Relaxed structures from a DFT study of Rh on Ta's site in LiTaO3 (R3c)

They can include metastable forms and reference structures, such as a clean host or a free molecule. Learned potentials proposed many of the starting structures, and made any amorphous part.

A periodic cell (Li16O48RhTa15, charge +3, net moment 1 μB), relaxed in DD-RSH-CAM with forces of up to 0.14 eV/Å left:
80
Lattice="5.1374 -8.8982 0 -5.1374 -8.8982 0 -5.1374 -2.9661 -9.201" pbc="T T T"
Li -7.671 -16.256 -9.155
Li -2.623 -16.298 -9.16
Li -5.013 -11.961 -9.186
Ta -7.538 -10.373 -8.617
Ta -5.155 -14.828 -8.497
Ta -2.567 -10.381 -8.463
Ta -5.133 -5.911 -8.463
O -4.089 -16.059 -7.504
O -6.757 -15.107 -7.519
O -1.595 -15.024 -7.476
O -4.592 -13.271 -7.535
O -1.553 -11.715 -7.458
O -4.19 -10.632 -7.505
O -7.137 -8.863 -7.524
O -1.926 -8.899 -7.466
O -4.105 -7.202 -7.497
O -4.493 -4.349 -7.534
O -4.306 -19.375 -7.423
O -6.796 -11.651 -7.438
Li -7.678 -13.427 -6.976
Li -2.719 -13.377 -6.995
Li -5.145 -17.555 -6.922
Li -5.127 -8.896 -6.838
Rh -0.033 -11.886 -6.346
Ta -2.544 -16.323 -6.187
Ta -5.164 -11.851 -6.174
Ta -2.59 -7.44 -6.18
O -3.619 -17.6 -5.233
O -3.117 -14.751 -5.212
O -0.86 -13.23 -5.209
O -6.207 -13.142 -5.199
O -3.54 -12.144 -5.206
O -0.753 -10.486 -5.178
O -5.753 -10.329 -5.209
O -3.595 -8.712 -5.21
O -6.075 -7.659 -5.217
O -0.921 -7.718 -5.224
O -3.127 -5.888 -5.197
O -3.694 -3.121 -5.233
Li -5.127 -14.846 -4.782
Li -2.695 -10.408 -4.555
Li 2.594 -10.264 -4.468
Li -5.037 -6.027 -4.547
Ta -5.146 -8.902 -3.881
Ta -2.651 -13.359 -3.828
Ta 0.042 -8.798 -3.807
Ta -2.488 -4.559 -3.801
O 0.945 -13.577 -2.963
O -1.936 -11.804 -2.978
O -1.628 -18.045 -2.915
O -1.579 -14.608 -2.884
O -4.102 -10.171 -2.911
O 1.019 -10.185 -2.942
O -1.593 -9.104 -2.9
O -4.549 -7.352 -2.931
O 0.678 -7.337 -2.874
O -1.972 -2.943 -2.936
O -4.229 -13.536 -2.849
O -1.544 -5.805 -2.831
Li -2.64 -7.478 -2.387
Li -2.495 -16.354 -2.287
Li 0.015 -11.871 -2.293
Li -5.161 -11.766 -2.282
Ta -0.009 -14.829 -1.575
Ta -2.547 -10.39 -1.59
Ta 2.557 -10.413 -1.584
Ta 0.072 -5.876 -1.519
O -0.981 -16.134 -0.589
O -0.601 -13.3 -0.618
O 1.547 -11.677 -0.616
O -3.571 -11.649 -0.604
O -0.931 -10.608 -0.625
O 2.01 -8.867 -0.593
O -3.169 -8.835 -0.619
O -0.909 -7.269 -0.557
O -3.507 -6.184 -0.602
O 1.664 -6.142 -0.553
O -0.934 -1.756 -0.643
O -0.613 -4.433 -0.547
Li -5.152 -8.98 -0.311

A periodic cell (Li16O48RhTa15, charge +1, net moment 3 μB), relaxed in DD-RSH-CAM with forces of up to 0.30 eV/Å left:
80
Lattice="5.1374 -8.8982 0 -5.1374 -8.8982 0 -5.1374 -2.9661 -9.201" pbc="T T T"
Li -7.689 -16.307 -9.178
Li -2.577 -16.31 -9.177
Li -5.132 -11.88 -9.177
Li 0.003 -11.867 -9.18
Ta -5.138 -14.832 -8.497
Ta -7.748 -10.381 -8.463
Ta -2.552 -10.423 -8.462
Ta -5.114 -5.897 -8.46
O -4.223 -19.468 -7.522
O -4.094 -16.09 -7.52
O -6.751 -15.101 -7.527
O -1.597 -15.023 -7.485
O -4.564 -13.291 -7.528
O -6.738 -11.666 -7.479
O -1.577 -11.718 -7.519
O -4.202 -10.625 -7.51
O -1.936 -8.895 -7.488
O -7.098 -8.838 -7.512
O -4.108 -7.224 -7.504
O -4.472 -4.402 -7.523
Li -5.088 -17.746 -6.969
Li -7.687 -13.419 -6.973
Li -2.636 -13.336 -6.968
Li -5.137 -8.903 -6.883
Rh 0.001 -11.864 -6.316
Ta -2.54 -16.313 -6.194
Ta -5.154 -11.849 -6.192
Ta -2.574 -7.446 -6.194
O -3.6 -17.577 -5.221
O -3.115 -14.741 -5.226
O -0.859 -13.169 -5.186
O -6.209 -13.13 -5.217
O -3.524 -12.126 -5.218
O -0.697 -10.464 -5.189
O -5.745 -10.327 -5.218
O -3.584 -8.713 -5.212
O -0.93 -7.715 -5.221
O -6.07 -7.647 -5.211
O -3.138 -5.882 -5.226
O -3.574 -3.061 -5.189
Li -2.553 -19.204 -4.564
Li -5.132 -14.833 -4.638
Li -2.638 -10.413 -4.567
Li -5.07 -5.982 -4.575
Ta -5.138 -8.899 -3.875
Ta -2.658 -13.353 -3.833
Ta 0.042 -8.816 -3.831
Ta -2.519 -4.529 -3.832
O 0.935 -13.569 -2.959
O -1.943 -11.814 -2.959
O 1.013 -10.2 -2.954
O -1.63 -18.035 -2.926
O -1.577 -14.614 -2.905
O -4.234 -13.56 -2.884
O -4.113 -10.188 -2.92
O -1.593 -9.121 -2.912
O -4.527 -7.361 -2.928
O 0.652 -7.343 -2.887
O -1.549 -5.785 -2.88
O -1.965 -2.95 -2.917
Li -2.53 -16.321 -2.26
Li 0.001 -11.868 -2.29
Li -2.59 -7.451 -2.258
Li -0.017 -2.935 -2.261
Ta -0.008 -14.832 -1.591
Ta -2.558 -10.379 -1.592
Ta 2.573 -10.397 -1.592
Ta 0.003 -5.933 -1.476
O -1.019 -16.118 -0.627
O -0.603 -13.299 -0.628
O -3.571 -11.666 -0.617
O 1.556 -11.673 -0.622
O -0.94 -10.613 -0.621
O 1.965 -8.862 -0.623
O -3.163 -8.846 -0.632
O -0.998 -7.234 -0.574
O -3.52 -6.159 -0.616
O 1.632 -6.145 -0.575
O -0.624 -4.408 -0.581
O -0.94 -1.725 -0.628

A periodic cell (Li16O48RhTa15, net moment 2 μB), relaxed in DD-RSH-CAM with forces of up to 0.21 eV/Å left:
80
Lattice="5.1374 -8.8982 0 -5.1374 -8.8982 0 -5.1374 -2.9661 -9.201" pbc="T T T"
Li -7.691 -16.302 -9.175
Li -5.137 -11.875 -9.181
Li -7.671 -7.427 -9.176
Li -5.114 -2.992 -9.125
Ta -5.122 -14.841 -8.483
Ta -7.728 -10.378 -8.474
Ta -2.549 -10.394 -8.463
Ta -5.14 -5.934 -8.483
O -4.213 -19.509 -7.502
O -4.126 -16.121 -7.503
O -6.763 -15.074 -7.537
O -1.629 -15.074 -7.535
O -4.54 -13.302 -7.508
O -6.725 -11.673 -7.494
O -1.531 -11.664 -7.479
O -4.192 -10.621 -7.519
O -7.094 -8.853 -7.515
O -1.963 -8.856 -7.501
O -4.123 -7.224 -7.506
O -4.542 -4.407 -7.508
Li -7.728 -13.397 -6.984
Li -5.142 -8.892 -6.876
Li -2.518 -13.355 -6.844
Li -0.015 -8.967 -6.838
Rh -0.005 -11.851 -6.256
Ta -2.562 -16.322 -6.181
Ta -5.151 -11.857 -6.187
Ta -2.563 -7.407 -6.19
O -3.181 -5.826 -5.254
O -3.575 -17.598 -5.207
O -3.155 -14.776 -5.233
O -6.223 -13.115 -5.213
O -1.023 -13.121 -5.232
O -3.548 -12.096 -5.199
O -5.737 -10.315 -5.228
O -0.656 -10.301 -5.214
O -3.574 -8.68 -5.205
O -6.076 -7.638 -5.211
O -0.95 -7.611 -5.203
O -3.68 -3.064 -5.23
Li -0.005 -14.774 -4.664
Li -5.071 -14.864 -4.559
Li -2.533 -10.411 -4.625
Li -2.515 -19.18 -4.544
Ta -2.538 -13.334 -3.907
Ta -0.038 -8.958 -3.923
Ta -5.119 -8.894 -3.875
Ta -2.533 -4.531 -3.832
O -1.624 -18.03 -2.928
O -1.541 -14.634 -2.919
O -4.185 -13.603 -2.934
O 0.944 -13.57 -2.929
O -1.96 -11.815 -2.906
O -4.124 -10.185 -2.905
O 1.018 -10.196 -2.924
O -1.632 -9.118 -2.896
O -4.509 -7.37 -2.907
O 0.598 -7.38 -2.915
O -1.576 -5.78 -2.882
O -1.984 -2.934 -2.95
Li -2.574 -16.333 -2.33
Li -0.003 -11.873 -2.307
Li 0.016 -2.995 -2.272
Li -2.569 -7.466 -2.225
Ta -0.008 -14.838 -1.585
Ta -2.558 -10.385 -1.577
Ta 2.571 -10.389 -1.588
Ta 0.062 -5.976 -1.569
O -0.998 -16.121 -0.6
O -0.599 -13.303 -0.622
O -3.567 -11.663 -0.594
O 1.565 -11.672 -0.611
O -0.935 -10.609 -0.61
O 1.982 -8.863 -0.605
O -3.166 -8.845 -0.618
O -0.99 -7.223 -0.582
O -3.506 -6.164 -0.612
O 1.665 -6.166 -0.6
O -0.578 -4.415 -0.632
O -0.941 -1.733 -0.635

A periodic cell (Li16O48RhTa15, charge -1, net moment 1 μB), relaxed in DD-RSH-CAM with forces of up to 0.14 eV/Å left:
80
Lattice="5.1374 -8.8982 0 -5.1374 -8.8982 0 -5.1374 -2.9661 -9.201" pbc="T T T"
Li -7.677 -7.42 -9.199
Li 0.013 -11.862 -9.091
Ta -5.137 -14.832 -8.476
Ta -7.71 -10.381 -8.48
Ta -2.561 -10.389 -8.476
Ta -5.137 -5.926 -8.477
O -4.17 -19.513 -7.495
O -4.131 -16.123 -7.506
O -6.76 -15.053 -7.509
O -1.627 -15.067 -7.52
O -4.515 -13.307 -7.511
O -6.683 -11.668 -7.517
O -1.54 -11.653 -7.484
O -4.188 -10.611 -7.512
O -7.086 -8.85 -7.518
O -1.956 -8.85 -7.523
O -4.124 -7.226 -7.511
O -4.543 -4.414 -7.491
Li -2.483 -13.324 -6.857
Li -0.013 -8.975 -6.864
Li -5.137 -8.9 -6.901
Li -2.627 -4.398 -6.866
Rh 0.008 -11.862 -6.257
Ta -2.571 -16.317 -6.183
Ta -5.132 -11.872 -6.182
Ta -2.567 -7.416 -6.183
O -3.568 -17.606 -5.208
O -3.175 -14.792 -5.219
O -6.159 -13.147 -5.22
O -1.02 -13.145 -5.176
O -3.523 -12.084 -5.201
O -0.601 -10.351 -5.189
O -5.747 -10.336 -5.22
O -3.577 -8.709 -5.214
O -0.948 -7.651 -5.216
O -6.079 -7.642 -5.213
O -3.182 -5.897 -5.215
O -3.536 -3.198 -5.198
Li -2.534 -10.411 -4.631
Li 2.534 -10.395 -4.646
Li -5.13 -5.89 -4.645
Li 0.002 -5.93 -4.548
Ta -2.501 -13.34 -3.918
Ta -0.021 -8.958 -3.916
Ta -5.138 -8.9 -3.88
Ta -2.608 -4.414 -3.908
O -1.621 -18.02 -2.91
O -1.552 -14.65 -2.896
O -4.174 -13.59 -2.925
O 0.943 -13.578 -2.898
O -1.963 -11.82 -2.89
O -4.132 -10.189 -2.906
O 1.019 -10.19 -2.896
O -1.633 -9.129 -2.906
O -4.517 -7.376 -2.912
O 0.595 -7.388 -2.927
O -1.561 -5.718 -2.926
O -1.95 -2.916 -2.913
Li -0.003 -11.866 -2.308
Li -2.544 -7.392 -2.296
Li 2.534 -7.413 -2.296
Li 0.015 -3.001 -2.3
Ta -0.004 -14.841 -1.581
Ta -2.568 -10.377 -1.581
Ta 2.579 -10.389 -1.582
Ta 0.009 -5.932 -1.624
O -1.001 -16.127 -0.599
O -0.606 -13.307 -0.611
O -3.578 -11.663 -0.597
O 1.563 -11.671 -0.608
O -0.944 -10.608 -0.605
O -3.179 -8.856 -0.608
O 1.971 -8.861 -0.604
O -1.017 -7.213 -0.621
O -3.517 -6.161 -0.603
O 1.626 -6.177 -0.615
O -0.595 -4.402 -0.624
O -0.942 -1.707 -0.601
Li -0.002 -8.877 -0.001
Li 2.559 -4.466 0.001

A periodic cell (Li16O48RhTa15, charge -2), relaxed in DD-RSH-CAM:
80
Lattice="5.1374 -8.8982 0 -5.1374 -8.8982 0 -5.1374 -2.9661 -9.201" pbc="T T T"
Li 0.004 -11.862 -9.048
Ta -5.138 -14.832 -8.475
Ta -7.712 -10.379 -8.482
Ta -2.569 -10.392 -8.479
Ta -5.128 -5.927 -8.481
O -4.156 -19.503 -7.519
O -4.137 -16.127 -7.505
O -1.629 -15.069 -7.519
O -6.76 -15.044 -7.508
O -4.509 -13.31 -7.512
O -6.683 -11.672 -7.516
O -1.581 -11.646 -7.513
O -4.206 -10.602 -7.516
O -7.078 -8.847 -7.518
O -1.955 -8.845 -7.525
O -4.124 -7.242 -7.513
O -4.532 -4.445 -7.516
Li -2.454 -13.314 -6.851
Li -0.023 -9.008 -6.85
Li -5.138 -8.9 -6.912
Li -2.651 -4.375 -6.843
Rh 0.003 -11.864 -6.284
Ta -2.572 -16.317 -6.185
Ta -5.131 -11.872 -6.183
Ta -2.567 -7.413 -6.184
O -3.559 -17.607 -5.208
O -3.192 -14.802 -5.217
O -6.128 -13.161 -5.215
O -1.048 -13.166 -5.164
O -3.521 -12.074 -5.204
O -5.751 -10.339 -5.217
O -0.601 -10.304 -5.165
O -3.574 -8.711 -5.211
O -6.079 -7.638 -5.21
O -0.949 -7.63 -5.213
O -3.187 -5.907 -5.212
O -3.479 -3.222 -5.167
Li 0.009 -14.773 -4.64
Li -2.518 -10.413 -4.632
Li 2.521 -10.407 -4.64
Li 0 -5.931 -4.524
Ta -2.485 -13.346 -3.934
Ta -0.035 -8.973 -3.933
Ta -5.139 -8.9 -3.882
Ta -2.614 -4.379 -3.931
O -1.618 -18.012 -2.907
O -1.554 -14.657 -2.888
O -4.18 -13.583 -2.928
O 0.945 -13.582 -2.893
O -1.961 -11.819 -2.891
O -4.138 -10.191 -2.904
O 1.021 -10.188 -2.889
O -1.639 -9.122 -2.891
O -4.512 -7.382 -2.91
O 0.604 -7.379 -2.929
O -1.554 -5.728 -2.929
O -1.935 -2.914 -2.892
Li 0 -11.868 -2.327
Li -2.53 -7.378 -2.288
Li 2.519 -7.403 -2.282
Li 0.017 -3.016 -2.288
Ta 0.003 -5.932 -1.651
Ta -0.002 -14.838 -1.583
Ta -2.567 -10.379 -1.585
Ta 2.575 -10.387 -1.584
O -0.999 -16.123 -0.602
O -0.607 -13.307 -0.608
O -3.574 -11.675 -0.608
O 1.564 -11.671 -0.603
O -0.945 -10.607 -0.602
O -3.182 -8.863 -0.606
O 1.958 -8.858 -0.613
O -1.018 -7.219 -0.629
O -3.511 -6.155 -0.609
O 1.625 -6.173 -0.627
O -0.601 -4.403 -0.631
O -0.947 -1.706 -0.6
Li -0.01 -8.862 -0.002
Li -2.523 -4.455 -0.002
Li 2.549 -4.483 -0.002

A periodic cell (Li16O48RhTa15, charge -3, net moment 1 μB), relaxed in DD-RSH-CAM with forces of up to 0.12 eV/Å left:
80
Lattice="5.1374 -8.8982 0 -5.1374 -8.8982 0 -5.1374 -2.9661 -9.201" pbc="T T T"
Li 0.043 -11.907 -8.944
Ta -5.141 -14.837 -8.482
Ta -7.711 -10.375 -8.471
Ta -2.562 -10.406 -8.47
Ta -5.111 -5.974 -8.494
O -4.353 -4.535 -7.709
O -4.151 -19.468 -7.544
O -4.12 -16.123 -7.517
O -6.761 -15.069 -7.52
O -1.609 -15.063 -7.492
O -4.529 -13.311 -7.517
O -6.682 -11.667 -7.504
O -1.607 -11.686 -7.549
O -4.208 -10.608 -7.512
O -1.948 -8.86 -7.508
O -7.067 -8.841 -7.519
O -4.118 -7.293 -7.527
Li -5.134 -8.905 -6.929
Li -2.365 -13.318 -6.804
Li -0.039 -9.1 -6.802
Li -2.681 -4.346 -6.843
Rh 0.003 -11.885 -6.267
Ta -2.592 -16.307 -6.177
Ta -5.126 -11.89 -6.182
Ta -2.542 -7.405 -6.171
O -3.575 -17.613 -5.216
O -3.213 -14.814 -5.205
O -6.115 -13.167 -5.204
O -3.513 -12.085 -5.209
O -5.742 -10.341 -5.216
O -3.577 -8.695 -5.202
O -6.089 -7.642 -5.203
O -0.951 -7.532 -5.179
O -3.207 -5.895 -5.229
O -1.068 -13.259 -5.148
O -0.776 -10.109 -5.132
O -3.43 -3.214 -5.147
Li 2.498 -10.414 -4.666
Li -5.133 -5.881 -4.676
Li -2.556 -10.395 -4.631
Li 0.014 -5.913 -4.488
Ta -2.48 -13.34 -3.913
Ta -0.059 -8.957 -3.907
Ta -5.145 -8.897 -3.892
Ta -2.619 -4.385 -3.926
O -1.619 -18.017 -2.907
O -4.196 -13.573 -2.936
O 0.932 -13.581 -2.895
O -1.931 -11.798 -2.922
O -4.122 -10.179 -2.921
O 1.009 -10.2 -2.904
O -4.527 -7.376 -2.915
O 0.628 -7.337 -2.926
O -1.557 -5.74 -2.926
O -1.934 -2.922 -2.879
O -1.582 -14.659 -2.845
O -1.626 -9.071 -2.803
Li 0.004 -11.865 -2.347
Li 2.5 -7.394 -2.264
Li 0.026 -3.042 -2.272
Li -2.516 -7.36 -2.248
Ta 0.011 -5.944 -1.658
Ta -0.004 -14.854 -1.581
Ta -2.582 -10.378 -1.575
Ta 2.582 -10.385 -1.586
O -3.575 -11.745 -0.705
O -0.624 -4.415 -0.658
O -0.989 -16.127 -0.59
O -0.601 -13.316 -0.606
O 1.553 -11.67 -0.611
O -0.955 -10.623 -0.596
O -3.189 -8.878 -0.59
O 1.946 -8.849 -0.634
O -1.012 -7.224 -0.628
O -3.495 -6.16 -0.631
O 1.629 -6.17 -0.624
O -0.962 -1.723 -0.606
Li -0.017 -8.859 -0.026
Li -2.517 -4.46 -0.016
Li 2.548 -4.507 -0.012

A periodic cell (Li16O48RhTa15, charge -4), relaxed in DD-RSH-CAM with forces of up to 0.13 eV/Å left:
80
Lattice="5.1374 -8.8982 0 -5.1374 -8.8982 0 -5.1374 -2.9661 -9.201" pbc="T T T"
Li 0.058 -11.964 -8.828
Ta -5.148 -14.841 -8.487
Ta -7.717 -10.383 -8.466
Ta -2.557 -10.414 -8.454
Ta -5.091 -6.018 -8.518
O -4.245 -4.608 -7.845
O -1.61 -11.689 -7.55
O -4.142 -19.472 -7.54
O -4.107 -16.111 -7.524
O -6.76 -15.084 -7.524
O -1.591 -15.061 -7.463
O -4.546 -13.311 -7.519
O -6.688 -11.672 -7.475
O -4.209 -10.612 -7.505
O -1.942 -8.866 -7.497
O -7.058 -8.846 -7.511
O -4.12 -7.33 -7.523
Li -5.127 -8.923 -6.964
Li -2.233 -13.317 -6.773
Li -2.752 -4.288 -6.812
Li -0.085 -9.226 -6.74
Ta -2.598 -16.3 -6.191
Ta -5.126 -11.912 -6.18
Rh 0.012 -11.894 -6.229
Ta -2.524 -7.404 -6.162
O -3.589 -17.618 -5.223
O -3.219 -14.825 -5.193
O -6.09 -13.181 -5.183
O -3.511 -12.087 -5.203
O -5.742 -10.35 -5.209
O -3.582 -8.685 -5.192
O -6.098 -7.647 -5.19
O -0.947 -7.46 -5.162
O -3.215 -5.895 -5.232
O -1.072 -13.302 -5.124
O -0.897 -9.97 -5.107
O -3.386 -3.226 -5.124
Li -2.611 -10.393 -4.654
Li 2.49 -10.412 -4.724
Li -5.121 -5.898 -4.733
Li 0.028 -5.903 -4.469
Ta -2.475 -13.342 -3.91
Ta -5.151 -8.897 -3.901
Ta -0.06 -8.939 -3.897
Ta -2.613 -4.393 -3.905
O -1.62 -18.025 -2.905
O -4.209 -13.579 -2.94
O 0.932 -13.584 -2.883
O -1.916 -11.791 -2.925
O -4.112 -10.171 -2.931
O 1.007 -10.222 -2.913
O -4.538 -7.38 -2.908
O 0.651 -7.323 -2.918
O -1.559 -5.77 -2.916
O -1.593 -14.661 -2.81
O -1.915 -2.942 -2.848
O -1.605 -9.052 -2.737
Li 0.013 -11.867 -2.405
Li 0.039 -3.068 -2.259
Li -2.496 -7.372 -2.215
Li 2.495 -7.397 -2.249
Ta 0.014 -5.951 -1.659
Ta -0.006 -14.866 -1.577
Ta -2.582 -10.38 -1.581
Ta 2.582 -10.396 -1.588
O -3.573 -11.799 -0.776
O -0.647 -4.426 -0.679
O -0.986 -16.131 -0.579
O -0.601 -13.323 -0.598
O 1.55 -11.674 -0.607
O -0.96 -10.63 -0.581
O -3.185 -8.881 -0.586
O 1.941 -8.852 -0.641
O -0.998 -7.233 -0.619
O -3.493 -6.161 -0.628
O 1.629 -6.167 -0.62
O -0.977 -1.731 -0.598
Li 2.557 -4.514 -0.056
Li -0.004 -8.865 -0.049
Li -2.529 -4.47 -0.045

A periodic cell (Li16O48RhTa15, charge -4, net moment 2 μB), relaxed in DD-RSH-CAM with forces of up to 0.14 eV/Å left:
80
Lattice="5.1374 -8.8982 0 -5.1374 -8.8982 0 -5.1374 -2.9661 -9.201" pbc="T T T"
Li 0.034 -11.91 -8.836
Ta -5.141 -14.839 -8.492
Ta -7.702 -10.355 -8.481
Ta -2.59 -10.407 -8.481
Ta -5.111 -5.964 -8.474
O -4.171 -19.343 -7.673
O -1.72 -11.76 -7.675
O -4.378 -4.52 -7.681
O -4.095 -16.102 -7.529
O -6.754 -15.088 -7.52
O -1.605 -15.062 -7.474
O -4.547 -13.301 -7.532
O -6.702 -11.663 -7.477
O -4.235 -10.591 -7.513
O -1.958 -8.875 -7.483
O -7.042 -8.832 -7.521
O -4.12 -7.281 -7.506
Li -5.125 -8.905 -6.948
Li -2.267 -13.328 -6.773
Li -0.107 -9.215 -6.758
Li -2.752 -4.259 -6.783
Ta -2.608 -16.307 -6.181
Ta -5.127 -11.915 -6.183
Rh -0.001 -11.868 -6.197
Ta -2.524 -7.403 -6.168
O -3.578 -17.635 -5.225
O -3.267 -14.859 -5.183
O -6.049 -13.208 -5.178
O -3.494 -12.087 -5.214
O -5.728 -10.356 -5.2
O -3.573 -8.69 -5.193
O -6.099 -7.662 -5.196
O -0.942 -7.537 -5.17
O -3.197 -5.89 -5.224
O -1.128 -13.445 -5.121
O -0.795 -10.103 -5.113
O -3.217 -3.174 -5.117
Li -7.732 -10.382 -4.686
Li -2.574 -10.411 -4.669
Li -5.105 -5.936 -4.706
Li 0.009 -5.942 -4.473
Ta -2.489 -13.36 -3.905
Ta -0.038 -8.971 -3.897
Ta -5.141 -8.907 -3.903
Ta -2.592 -4.385 -3.901
O -1.616 -18.039 -2.912
O -4.228 -13.588 -2.932
O 0.921 -13.564 -2.914
O -1.925 -11.812 -2.916
O -4.11 -10.184 -2.919
O 1.024 -10.233 -2.922
O -4.535 -7.377 -2.922
O 0.642 -7.36 -2.925
O -1.541 -5.787 -2.921
O -1.614 -14.664 -2.788
O -1.611 -9.074 -2.788
O -1.9 -2.97 -2.792
Li 0.01 -11.87 -2.395
Li -2.499 -7.378 -2.239
Li 2.496 -7.404 -2.247
Li 0.046 -3.066 -2.225
Ta 0.002 -5.941 -1.66
Ta -0.001 -14.858 -1.584
Ta -2.579 -10.373 -1.582
Ta 2.594 -10.386 -1.575
O -3.581 -11.741 -0.692
O 1.901 -8.834 -0.696
O -3.458 -6.132 -0.686
O -0.995 -16.112 -0.592
O -0.596 -13.315 -0.599
O 1.554 -11.664 -0.602
O -0.955 -10.622 -0.593
O -3.177 -8.88 -0.595
O -1 -7.243 -0.642
O 1.625 -6.157 -0.635
O -0.619 -4.42 -0.64
O -0.959 -1.712 -0.584
Li -0.017 -8.865 -0.037
Li -2.524 -4.459 -0.046
Li 2.558 -4.507 -0.035

A periodic cell (Li16O48RhTa15, charge +3, net moment 3 μB), relaxed in HSE06 with forces of up to 0.29 eV/Å left:
80
Lattice="5.1374 -8.8982 0 -5.1374 -8.8982 0 -5.1374 -2.9661 -9.201" pbc="T T T"
Li -2.616 -16.304 -9.151
Li -5.015 -11.956 -9.179
Li -7.681 -16.265 -9.146
Ta -7.541 -10.379 -8.618
Ta -5.157 -14.827 -8.498
Ta -2.564 -10.383 -8.458
Ta -5.134 -5.904 -8.457
O -4.102 -16.076 -7.505
O -6.768 -15.082 -7.517
O -1.61 -15.015 -7.473
O -4.573 -13.271 -7.535
O -4.199 -10.617 -7.507
O -7.117 -8.863 -7.528
O -1.921 -8.884 -7.479
O -4.117 -7.216 -7.498
O -4.493 -4.341 -7.528
O -4.285 -19.368 -7.413
O -6.797 -11.669 -7.446
O -1.555 -11.719 -7.439
Li -7.689 -13.409 -6.96
Li -2.701 -13.372 -6.978
Li -5.157 -17.574 -6.915
Li -5.128 -8.897 -6.838
Rh -0.005 -11.842 -6.323
Ta -2.547 -16.332 -6.186
Ta -5.165 -11.853 -6.173
Ta -2.594 -7.438 -6.183
O -3.684 -3.145 -5.257
O -3.615 -17.638 -5.244
O -3.136 -14.752 -5.213
O -6.19 -13.161 -5.196
O -0.856 -13.201 -5.196
O -3.525 -12.126 -5.21
O -0.717 -10.49 -5.208
O -5.77 -10.328 -5.213
O -3.588 -8.725 -5.212
O -0.919 -7.707 -5.225
O -6.07 -7.644 -5.217
O -3.154 -5.877 -5.203
Li -5.129 -14.85 -4.794
Li -2.676 -10.408 -4.568
Li 2.595 -10.28 -4.47
Li -5.046 -6.012 -4.534
Ta -5.148 -8.903 -3.879
Ta -2.655 -13.359 -3.834
Ta 0.043 -8.805 -3.81
Ta -2.496 -4.556 -3.802
O -1.918 -11.805 -2.986
O -1.639 -18.029 -2.916
O -1.585 -14.624 -2.891
O 0.935 -13.569 -2.949
O -4.24 -13.524 -2.852
O -4.112 -10.189 -2.913
O 1.013 -10.204 -2.944
O -1.605 -9.1 -2.918
O -4.533 -7.357 -2.924
O 0.686 -7.335 -2.875
O -1.96 -2.937 -2.948
O -1.554 -5.814 -2.828
Li -2.634 -7.478 -2.384
Li -2.503 -16.348 -2.269
Li 0.014 -11.874 -2.298
Li -5.166 -11.773 -2.27
Ta -0.01 -14.826 -1.574
Ta -2.545 -10.397 -1.597
Ta 2.553 -10.412 -1.585
Ta 0.067 -5.874 -1.517
O -0.971 -16.15 -0.579
O -0.625 -13.298 -0.62
O -3.564 -11.663 -0.603
O 1.558 -11.695 -0.616
O -0.922 -10.593 -0.632
O 1.995 -8.866 -0.592
O -3.185 -8.838 -0.623
O -0.904 -7.288 -0.566
O -3.503 -6.172 -0.593
O 1.668 -6.135 -0.559
O -0.926 -1.745 -0.647
O -0.628 -4.427 -0.549
Li -5.144 -8.973 -0.306

A periodic cell (Li16O48RhTa15, charge +2, net moment 4 μB), relaxed in HSE06 with forces of up to 0.36 eV/Å left:
80
Lattice="5.1374 -8.8982 0 -5.1374 -8.8982 0 -5.1374 -2.9661 -9.201" pbc="T T T"
Li -7.685 -16.282 -9.166
Li -2.607 -16.323 -9.169
Li -5.109 -11.895 -9.162
Ta -5.133 -14.828 -8.501
Ta -7.721 -10.391 -8.466
Ta -2.552 -10.399 -8.463
Ta -5.135 -5.932 -8.484
O -4.242 -19.49 -7.472
O -4.09 -16.097 -7.521
O -6.755 -15.09 -7.523
O -1.595 -14.997 -7.47
O -4.542 -13.29 -7.525
O -6.739 -11.689 -7.483
O -1.529 -11.724 -7.509
O -4.192 -10.622 -7.509
O -1.911 -8.895 -7.475
O -7.095 -8.847 -7.51
O -4.113 -7.233 -7.514
O -4.444 -4.38 -7.535
Li -5.085 -17.698 -6.964
Li -7.65 -13.43 -6.998
Li -2.643 -13.346 -6.943
Li -5.134 -8.909 -6.865
Rh 0.029 -11.908 -6.334
Ta -2.54 -16.316 -6.182
Ta -5.151 -11.85 -6.185
Ta -2.583 -7.439 -6.19
O -0.879 -13.072 -5.276
O -3.598 -3.083 -5.263
O -3.6 -17.592 -5.22
O -3.148 -14.748 -5.212
O -6.195 -13.152 -5.211
O -3.515 -12.119 -5.211
O -0.716 -10.464 -5.194
O -5.76 -10.323 -5.226
O -3.578 -8.721 -5.213
O -0.921 -7.691 -5.215
O -6.06 -7.626 -5.211
O -3.17 -5.863 -5.233
Li -5.141 -14.835 -4.7
Li -2.544 -19.196 -4.561
Li -2.661 -10.418 -4.54
Li -5.059 -5.99 -4.508
Ta -5.14 -8.898 -3.876
Ta -2.68 -13.359 -3.82
Ta 0.044 -8.804 -3.821
Ta -2.519 -4.533 -3.823
O 0.928 -13.57 -2.954
O -1.933 -11.81 -2.969
O 1.005 -10.219 -2.973
O -1.645 -18.028 -2.934
O -1.57 -14.627 -2.932
O -4.243 -13.54 -2.854
O -4.116 -10.196 -2.919
O -1.602 -9.107 -2.916
O -4.516 -7.359 -2.924
O 0.673 -7.337 -2.864
O -1.557 -5.796 -2.861
O -1.957 -2.939 -2.943
Li -2.508 -16.327 -2.26
Li -0.003 -11.875 -2.302
Li -2.608 -7.465 -2.257
Li -0.025 -2.909 -2.263
Ta -0.008 -14.825 -1.58
Ta -2.552 -10.382 -1.59
Ta 2.562 -10.397 -1.594
Ta 0.003 -5.941 -1.473
O -1.018 -16.137 -0.63
O -0.627 -13.298 -0.627
O -3.568 -11.672 -0.61
O 1.561 -11.694 -0.632
O -0.926 -10.597 -0.624
O 1.963 -8.865 -0.612
O -3.179 -8.841 -0.629
O -0.997 -7.247 -0.552
O -3.524 -6.159 -0.591
O 1.64 -6.136 -0.554
O -0.648 -4.41 -0.566
O -0.931 -1.724 -0.64
Li -5.14 -8.914 -0.06
